| Crystal | Symmetry | Case | Method | Remark | Result | measured |
|---|---|---|---|---|---|---|
| rock-salt ClRb | - | - | revPBE+D3 | - | P-wave velocity 2.95 km/s; shear wave velocity 1.64 km/s; characteristic Debye temperature Θ 155 K | longitudinal speed of sound 3.08 km/s (at 298 K), transverse speed of sound 1.643 km/s (rock salt, 295 K, Hill average from single-crystal stiffnesses, ultrasonic pulse), Debye temperature 161 K (NaCl structure, 298 K, from Debye-Waller factors, X-ray/neutron diffraction or Mossbauer) |
| α-Fe2O4Si | - | - | DFT-r2SCAN | - | V/N 10.8 Å³/atom | volume 10.94 Å³/atom (153 K, diffraction) |
| cubic Laves phase HoRh2 | - | - | DFT-r2SCAN | - | V/N 17.3 Å³/atom | volume 17.06 Å³/atom (diffraction) |
| hexagonal B2Ti | - | at the r²SCAN equilibrium geometry | RPA | - | cohesive energy E_coh 6.31 eV/atom | cohesive energy 1860 kJ/mol |
| KO10V4 | Cmcm, orthorhombic | - | RPBE | it relaxed far from the starting structure; the same as without the splitting, since it is a metal in RPBE | highest vibrational frequency at Γ including longitudinal-transverse optical splitting 1033 1/cm | - |
| B21W5 | P63/m, hexagonal | - | BLYP | in the model cell's axes, which needn't be the real crystal's | second-order elastic constant C11 573 GPa; second-order elastic constant C12 99.5 GPa; second-order elastic constant C13 132 GPa; second-order elastic constant C33 484 GPa; second-order elastic constant C44 234 GPa; second-order elastic constant C66 237 GPa | - |
| antifluorite Na2Se | - | cell and ions relaxed in r2SCAN+rVV10 | r²SCAN0 | - | calculated Eg^dir 4.02 eV | - |
| zinc-blende AlP | F-43m, cubic | - | revPBE+D3 | - | enthalpy of formation -0.53 eV/atom | formation enthalpy -166.5 kJ/mol (single crystal, 298 K) |
| B1 LaS | - | - | r²SCAN+rVV10 | - | orientation-averaged shear modulus G 42.3 GPa; isotropic modulus of elasticity E 109 GPa; Poisson coefficient ν in the isotropic approximation 0.292; second-order elastic constant C11 212 GPa; second-order elastic constant C12 25.9 GPa; second-order elastic constant C13 25.9 GPa | - |
| GdNi | Cmcm, orthorhombic | - | DFT-r2SCAN | - | spin magnetic moment of Gd 7.17 μB | - |
| Na3Sn2ClF6 | R-3c | on the r2SCAN structure | DFT-HSE06 | - | calculated electronic band gap 4.24 eV | band gap 3.88 eV (UV-vis-NIR diffuse reflectance) |
| CaGa2O4 | Pna21, orthorhombic | - | PBE+D3 | - | V/N 13.2 Å³/atom | volume 12.69 Å³/atom (diffraction) |